Computed values

r2SCAN+D3(BJ) predicts that Sb2Se2Te (R-3m) (-1% uniaxial strain along [0001]) has a calculated E_g of 0.42 eV.
DFT (PBEsol) predicts that V2Si (I4/mcm) (on the lattice of Mo2Si) has a calculated E_g of 0.00 eV.
hybrid DFT (HSE06) gives HfLi3CuZn (R3m) a calculated E_g of 0.00 eV.
revTPSS predicts that Y6WO12 (R-3) (+1.2% uniaxial strain along [0001]) has a calculated E_g of 3.36 eV.
N12-SX gives WMoS4 (P-6m2) (+4.5% biaxial strain in the (0001) plane, other dimensions held) a calculated E_g of 0.49 eV. Experimentally, unstrained WMoS4 (alloy, P63/mmc) has a band gap of 1.4 eV (photoluminescence at ambient conditions).
HISS+SOC predicts that Ba2AuIn3 (Cm) has a calculated E_g of 0.00 eV.
rSCAN gives TiVGe (Pmm2) a calculated E_g of 0.00 eV.
revM11 gives In2AlN3 (P3m1) (-0.5% [0001] uniaxial strain) a calculated E_g of 6.82 eV.